Formula & Space group & Case & Method & Remark & Result & experimental value \\
\hline
rutile SnO$_{2}$ & - & neutral O vacancy, 24-atom supercell, Sn-rich conditions & PBE+D3 & doubtful: it includes the strain energy of another functional's geometry & energy of formation 1.42 eV & - \\
CuAu-type CuInS$_{2}$ & - & Co incorporated on the Cu sublattice, substituted fraction x = 1/8 & PBEsol & - & lattice parameter a 3.888 Å; c-axis lattice parameter 5.487 Å; mean dopant-site bond length (CN = 4) 2.216 Å; ΔV$_{atom}$/V$_{atom}$ -0.137 % & - \\
SnSi2 & I41/amd & (101) surface, 12.0 Å film, hydrogen-capped & PBEsol & - & surface energy referenced to the bulk and molecular H$_{2}$ 0.207 J m⁻² & - \\
MoSeTe & R3m & 2D slab, number of layers: 2 & PET-OMAD-S+D3(BJ) (machine-learned potential) & - & cleaving energy 1.03 J m⁻² & - \\
rock-salt TaC (110) surface & Fm$\bar{3}$m & slab thickness = 15.7 Å & r2SCAN+rVV10 & doubtful: it includes the strain energy of another functional's geometry & E$_{surf}$ 3.70 J m⁻² & TaC (phase not stated): mean surface energy = 1.29 J/m² (1373 K) \\
infinite-layer SrFeO$_{2}$ & - & - & LDA & - & electronic DOS in a window of about ±0.4 eV centered on the Fermi energy 0.489 states/eV per atom; degree of spin polarisation around E$_{F}$ -65.09 %; largest local spin magnetic moment μ$_{spin}$ 2.758 μB & ordered moment = 3.6 μB (for Fe, 10 K, neutron powder diffraction) \\
Sn2Si3C4Ge & Cm & neutral C-on-Si antisite (next to 4 C), 30-atom cell & WC & - & electronic DOS in a window of about ±0.4 eV centered on the Fermi energy 0.110 states/eV per atom & - \\
FePdAs2Se2 & P21 & (100) surface, 17.5 Å film & PBE & doubtful: it includes the strain energy of another functional's geometry & E$_{surf}$ 0.83 J m⁻² & - \\
ZrGeO$_{4}$ & Cmmm & - & SCAN & - & calculated E$_{gap}$ 2.01 eV & - \\
B2 NiAl & - & neutral B in an interstitial position, 32-atom supercell, Al-rich conditions & r2SCAN & - & energy of formation 3.21 eV & - \\
ordered Zr$_{0.5}$Ti$_{0.5}$S$_{2}$ & P$\bar{3}$m1 & Nb incorporated on the Zr sublattice, substituted fraction x = 1/4 & r2SCAN+D3(BJ) & - & substitution energy E$_{sub}$ 1.87 eV & - \\
ordered W$_{0.5}$Mo$_{0.5}$S$_{2}$ & Pm & - & PBE+D3(BJ) & - & average interlayer distance d 6.008 Å & - \\
δ-Ni$_{2}$Al$_{3}$ & - & - & PBE & - & electronic DOS in a window of about ±0.2 eV centered on the Fermi energy 0.270 states/eV per atom & - \\
BiSbTe$_{3}$ & R3m & 2D slab, 1-layer slab & PBE+D3 & - & IP 5.13 eV & - \\
NiBr$_{2}$ & R$\bar{3}$m & - & PBE+D3(BJ) & - & total magnetic moment per atom 0.67 μ_B/atom & - \\
Sn4Ge2PbSi & Pm & - & PBEsol & - & mean atomic volume 30.2 Å³ per atom & - \\
CdZnTe2 & P3m1 & (11-20) surface, 6.6 Å film & LDA & - & E$_{vac}$ − E$_{CBM}$ 3.64 eV & - \\
alpha-Sr$_{2}$CrO$_{4}$ (001) surface & I4/mmm & slab thickness = 18.8 Å & PBEsol+U & - & work function 3.38 eV & - \\
C15 CaAl2 & Fd-3m & Ga substituting for Al, 1 in 16 & RPBE+D3 & - & substitution energy E$_{sub}$ -0.23 eV & - \\
GdYIn$_{2}$O$_{6}$ & Cm & - & PBEsol & - & largest local spin magnetic moment μ$_{spin}$ 6.877 μB & - \\
ThCr2Si2-type ScCo$_{2}$Si$_{2}$ & - & - & PBEsol & - & electronic DOS in a window of about ±0.2 eV centered on the Fermi energy 0.504 states/eV per atom & - \\
ordered InSe$_{0.5}$S$_{0.5}$ & Cm & 2D slab, number of layers: 2 & HSE06@PBE & doubtful & IP 6.00 eV & - \\
BiTl$_2$AsCl$_8$ & Immm, No. 71 & - & r2SCAN & doubtful: it includes the strain energy of another functional's geometry & mixing energy relative to TlBiCl$_{4}$ and TlAsCl$_{4}$ in the Cmmm structure -0.236 meV/atom & - \\
trigonal Te (10$\bar{1}$1) surface & P3$_{1}$21 & slab thickness = 14.8 Å & revTPSS & doubtful: it includes the strain energy of another functional's geometry & E$_{surf}$ 0.47 J m⁻² & - \\